As measured, unstrained InF3 (R-3c) has a band gap of 8.2 eV. We ran DFT-PBEsol on InF3 (R-3c) (-1.5% biaxial strain in the (0001) plane) and found that its calculated smallest direct gap is 4.154 eV.

In the lab, Kr (solid, Fm-3m) shows a band gap of 11.6 eV (single crystal). When Kr (Im3̄m) is calculated with revPBE0, the calculated smallest direct gap is 9.632 eV.

When Cs₄BiAsO₅ (Cm) (in the Cs₄BiSbO₅ lattice) is calculated with DD-RSH-CAM, the calculated smallest direct gap is 4.898 eV and the median energy of the optical transitions is 11.00 eV.

In experiments on CdO (Fm-3m), the smallest direct gap is 2.26 eV (polycrystal, optical, degenerate n-type, annealed at 900 C, Burstein shifted, photocurrent spectroscopy). We ran AK13 on the cadmium oxide CdO (P3m1) and found that its calculated smallest direct gap is 1.020 eV.

We ran DFT-HSE06 on Sr₂YBiO₂Te₃ (Cm) ((001) biaxial strain, ε = +1.2%) and found that its calculated smallest direct gap is 2.646 eV, its energy relative to the unstrained cell is 1.492 meV/atom and its mean in-plane stress, positive in tension is 0.772 GPa.

We ran r2SCAN+D3(BJ) on Hg₂SO₄ (P2/c) ((001) biaxial strain, ε = +2.4%) and found that its calculated smallest direct gap is 2.868 eV.

Experiment gives Bi2S3 (Pnma) a smallest direct gap of 1.7 eV (electrodeposited film). We ran HSE06+D3(BJ) on bismuthinite (Bi₂S₃) ((100) in-plane biaxial strain of +3%, no out-of-plane cell relaxation) and found that its calculated smallest direct gap is 2.119 eV.

We ran DFT-r2SCAN on B₂SbAs (Cm) (+3% [100] uniaxial strain, lateral dimensions fixed) and found that its calculated smallest direct gap is 0.639 eV.

When the calcium scandium oxide Ca₃Sc₂O₆ (I4/mmm) (in the Ca₃Ga₂O₆ lattice) is calculated with DFT (LDA), the calculated smallest direct gap is 2.810 eV.

We ran DFT (LDA) on PbHfSiO₅ (C2/c) and found that its calculated smallest direct gap is 3.531 eV.

We ran HSE06+D3 on the hafnium selenide HfSe₃ (Cmcm) ((010) biaxial strain, ε = +0.5%) and found that its calculated smallest direct gap is 1.257 eV, its energy relative to the unstrained cell is 0.463 meV/atom and its mean in-plane stress, positive in tension is 0.673 GPa.

In the lab, unstrained MgTa2O6 (P42/mnm) shows a band gap of 4.28 eV (absorption edge in optical transmission). When the magnesium tantalum oxide MgTa₂O₆ (P4₂/mnm) ((001) biaxial strain, ε = -3%) is calculated with DSH, the calculated smallest direct gap is 5.661 eV.